* Au₂AgPd [P6̄m2]: DFT (PBE) density of states within about 0.2 eV of the Fermi level 0.400 states/eV per atom, mean Fermi velocity 8.120 10⁵ m/s
* Ni₆BSi₂ [P6̄2m]: PET-OMat-S (machine-learned potential) formation energy -0.48 eV per atom
* InGa₃Se₂S₂ [P3m1], -3% uniaxial strain along [1-100]: DFT-LDA volume 22.7 Å³ per atom
* LiBiI4 [Imma], -1% biaxial strain in the (001) plane: r2SCAN meta-GGA lattice constant a 8.545 Å, lattice constant b 8.758 Å, lattice constant c 12.43 Å, density 5.165 g/cm³, mean distance to the nearest neighbour 3.035 Å, shortest distance from Bi to its first shell of neighbours 3.066 Å
* In₂Ga₂SSe₃ [P3m1]: PBE+D3(BJ) formation energy -0.52 eV per atom
* NaCl-type AlP: WC calculated band gap 0.00 eV; vs observed: AlP (zincblende, F-43m): band gap = 2.42 eV (300 K, indirect)
* ZrNb₂MoN₄ [P2/m], +0.8% uniaxial strain along [010]: DFT (PBEsol) lattice constant a 5.043 Å, lattice constant b 2.953 Å, lattice constant c 5.790 Å, density 8.263 g/cm³, mean distance to the nearest neighbour 2.200 Å, shortest distance from N to its first shell of neighbours 2.171 Å
* Ba₃Pb₂O₇ [I4/mmm]: r2SCAN meta-GGA calculated band gap 0.59 eV
* rock-salt YAs: DFT (PBEsol) lattice constant a 5.746 Å, density 5.737 g/cm³, mean distance to the nearest neighbour 2.873 Å, shortest distance from As to its first shell of neighbours 2.873 Å, longest distance from As to its first shell of neighbours 2.873 Å; vs observed: a = 5.786 Å (NaCl type), density = 5.59 g/cm³ (298 K)
* NbV2Si6 [C2/m]: DFT (PBE) volume 13.5 Å³ per atom
* rock-salt TmSb: DFT-LDA magnetic moment 0.82 μB per atom
* CrPd₃Co₂O₆ [C2/m], -0.75% biaxial strain in the (001) plane: DFT (PBEsol) longest distance from Cr to its first shell of neighbours 1.932 Å, strain normal to the (001) plane 0.436 %
* RhAl3 [Pm-3m]: DFT (PBEsol) formation energy -0.49 eV per atom
* CuSe₂O₅ [C2/c], +0.75% biaxial strain in the (010) plane: rev-vdW-DF2 (remark: not the ground state) largest spin moment on one atom 0.570 μB, energy relative to the unstrained cell 0.061 meV/atom, mean in-plane stress, positive in tension 0.325 GPa; vs observed: unstrained CuSe2O5 (monoclinic, C2/c): ordered moment = 0.52 μB (single crystal, for Cu, 6 K, single-crystal neutron diffraction)
* Rb₂ScAgBr₆ [Fm3̄m], +4.5% biaxial strain in the (111) plane: DFT (PBE) lattice constant a 11.23 Å, density 3.785 g/cm³, mean distance to the nearest neighbour 2.930 Å, shortest distance from Sc to its first shell of neighbours 2.685 Å, longest distance from Sc to its first shell of neighbours 2.685 Å, strain normal to the (111) plane -4.486 %
* LuIn₃ [Pm3̄m]: DFT (PBEsol) density 9.314 g/cm³, mean distance to the nearest neighbour 3.199 Å, lattice constant a 4.524 Å, mean distance from the Lu site to its 12 nearest neighbours 3.199 Å; vs observed: a = 4.553 Å (diffraction)
* MnRh₂Ti [Fm3̄m]: PET-OMat-S (machine-learned potential) bulk modulus 169 GPa
* B20 MnSi, -1.6% biaxial strain in the (001) plane: MACE-MPA-0 (machine-learned potential) volume 11.5 Å³ per atom; vs observed: unstrained MnSi (P213): volume = 11.82 Å³/atom (diffraction)
* LaAsP₂ [C2/m], -3% biaxial strain in the (010) plane: DFT (PBEsol) lattice constant a 8.809 Å, lattice constant b 7.523 Å, lattice constant c 5.223 Å, density 5.726 g/cm³, mean distance to the nearest neighbour 2.472 Å, shortest distance from P to its first shell of neighbours 2.240 Å
* W₅Mo₂N₇ [P6̄m2], +4.5% shear strain between [0001] and [11-20]: SevenNet-0 (machine-learned potential) energy relative to the unstrained cell 2.316 meV/atom, shear stress 1.929 GPa
* Sb2STe2 [P3m1], -3.6% biaxial strain in the (0001) plane: PBE+D3(BJ) strain normal to the (0001) plane 3.879 %
* Sr₃Ti₂HfO₉ [P4/mmm], +0.75% biaxial strain in the (001) plane: DFT (PBE) calculated band gap 1.75 eV
* Pb₃P₂O₈ [C2]: PET-OMat-S (machine-learned potential) lowest optical phonon at the zone centre (negative if imaginary) 53.53 cm⁻¹
* WC-type VC, -1% biaxial strain in the (0001) plane: DFT (PBEsol) magnetic moment 0.25 μB per atom
* Na₆BiSbO₈ [P2]: DFT (PBEsol) shortest distance from O to its first shell of neighbours 1.963 Å, longest distance from O to its first shell of neighbours 2.527 Å
* ScBi₂TiO₆ [R3]: PET-OMat-S (machine-learned potential) lowest optical phonon at the zone centre (negative if imaginary) 47.58 cm⁻¹
* MoRuSiGe [Pmm2]: PET-OMat-S (machine-learned potential) shear modulus (Hill average) 61.00 GPa, Young's modulus (Hill average) 166.1 GPa, Poisson's ratio (Hill average) 0.362, longitudinal speed of sound in a polycrystal 5.655 km/s, transverse speed of sound in a polycrystal 2.633 km/s, elastic Debye temperature 365.9 K
* SnGeSiN₄ [Cm]: PET-OMAD-S (machine-learned potential) lowest optical phonon at the zone centre (negative if imaginary) 108.1 cm⁻¹
* AgInTe₂ [P4̄m2]: PET-OMat-S (machine-learned potential) lowest optical phonon at the zone centre (negative if imaginary) 31.71 cm⁻¹
* In₃GaPAs₃ [Pmm2], -3% biaxial strain in the (001) plane, other dimensions held: PBEsol+D3 calculated band gap 0.36 eV
* Al4SbAs3 [P-43m], on the lattice of Ga4SbAs3: DFT (PBE) mean distance to the nearest neighbour 2.533 Å, mean distance from the Al site to its 4 nearest neighbours 2.548 Å
* WTeO₃Se₃ [Cmm2]: DFT-LDA lattice constant a 7.708 Å, lattice constant b 9.520 Å, lattice constant c 5.504 Å, density 4.903 g/cm³, mean distance to the nearest neighbour 2.106 Å, shortest distance from W to its first shell of neighbours 1.717 Å